First-principles data

Bi2Te2S in R-3m, rhombohedral | HSE06+D3 | calculated band gap E_g: 0.44 eV [expt.: band gap 0.22 eV (polycrystal, from the Seebeck coefficient against temperature)]